DFT results

formula & space group & system & observed & theory & remark & calculated VBM–CBM gap [eV] \\
\hline
InGaN$_{2}$ & P3m1 & - & In0.5Ga0.5N (alloy, wurtzite, P63mc): band gap 1.75 eV (film, 295 K, optical absorption) & HSE06@PBE & - & 1.37 \\
wurtzite AlN & P63mc & at 20 GPa & AlN (2H, P63mc) at ambient pressure: band gap 6.2 eV (direct) & HSE06@PBE & - & 6.32 \\
β-BaCu$_{2}$S$_{2}$ & - & - & BaCu2S2 (phase not stated): band gap 2.3 eV & PBE0 & - & 2.01 \\
2H-SiC & P63mc & at 20 GPa & SiC (2H, P63mc) at ambient pressure: band gap 3.3 eV (indirect) & DFT (PBEsol) & - & 1.98 \\
Ruddlesden-Popper Ba$_{2}$SnO$_{4}$ & I4/mmm & +1.6% uniaxial strain along [001] & - & optB88-vdW & - & 2.19 \\
cubic Sr2Si & Fm-3m & - & - & GW (G0W0@PBE) & doubtful: the step to a band edge, which was taken from another method's bands, may not hold here & 0.79 \\
zinc-blende BeSe & F-43m & at 3 GPa & BeSe (F-43m) at ambient pressure: band gap 4.0 eV & HSE06@PBE & - & 3.37 \\
rock-salt CaSe & - & - & band gap 3.85 eV & SCAN & - & 2.46 \\
cubic ReO$_{3}$ & Pm-3m & -1% biaxial strain in the (111) plane & unstrained ReO3 (Pm-3m): band gap 0 eV (a metal, no gap) & r2SCAN meta-GGA & - & 0.00 \\
rock-salt LiF & - & - & band gap 14.2 eV & r2SCAN meta-GGA & - & 10.66 \\
hcp Sc & P63/mmc & -4.5% uniaxial strain along [0001] & unstrained Sc (P63/mmc): band gap 0 eV (a metal, no gap) & PW91 & - & 0.00 \\
TiSiC$_{2}$ & R3m & -1% uniaxial strain along [1-100] & - & DFT (PBEsol) & - & 1.18 \\
GaAlN$_{2}$ & P3m1 & +1% biaxial strain in the (11-20) plane & - & HSE06@PBE & - & 3.99 \\
In$_{2}$AlAs$_{2}$Sb & I-4m2 & - & - & DFT-LDA & doubtful: the gap is so narrow that the bands may be crossed or inverted & 0.05 \\
rock-salt NaBr & - & +2% biaxial strain in the (111) plane & unstrained NaBr (NaCl structure, Fm-3m): band gap 7.5 eV & GW (G0W0@LDA) & - & 6.44 \\
NbRu$_{2}$Al & Fm-3m & at 12 GPa & - & DFT-LDA & - & 0.00 \\
wurtzite GaN & P6$_{3}$mc & - & band gap 3.39 eV (300 K) & DFT (PBEsol) & - & 1.89 \\
cubic BaF$_{2}$ & - & - & band gap 10.59 eV & PBEsol+D3(BJ) & - & 6.91 \\
BaSi & Cmcm & - & - & RPBE & - & 0.00 \\
Al$_{4}$P$_{3}$As & P-4m2 & - & - & DFT (PBEsol) & - & 1.25 \\
Ga$_{2}$AlAs$_{3}$ & P3m1 & - & - & HSE06@PBE & - & 1.54 \\
galena (PbS) & Fm-3m & +3% biaxial strain in the (001) plane & unstrained PbS (Fm-3m): band gap 0.4 eV (298 K) & GW (G0W0@PBE) & - & 0.89 \\
InGa$_{2}$AlAs$_{4}$ & I-42m & - & - & DFT-LDA & - & 0.49 \\
Ti$_{2}$IrAl & P4/mmm & - & - & DFT (PBE) & - & 0.00 \\
BeTe & F-43m & - & band gap 2.7 eV (zincblende) & GW (G0W0@PBEsol) & - & 2.74 \\
InGaAlP$_{3}$ & P3m1 & +2.4% uniaxial strain along [0001], other dimensions held & - & DFT (PBE) & - & 1.01 \\
MoW$_{2}$ & I4/mmm & on the lattice of NbW2 & - & DFT (PBEsol) & - & 0.00 \\
half-Heusler HfNiSn & F-43m & - & band gap 0.49 eV (roughly, above 200 K, from the activation of conduction, on a single crystal) & HSE06 hybrid DFT & - & 0.50 \\
TiWPtCu & P4mm & - & - & WC & - & 0.00 \\
B1 MgO & - & +3.38% shear strain between [001] and [110] & unstrained MgO (rock-salt, Fm-3m): band gap 8.0 eV (approximate value) & GW (G0W0@PBE) & - & 7.01 \\
half-Heusler ScAuSn & F-43m & - & - & HSE06 hybrid DFT & - & 0.58 \\
PbSb2O6 & P-31m & - & band gap 3.54 eV (powder, UV-vis diffuse reflectance) & LDA (VWN) & - & 1.90 \\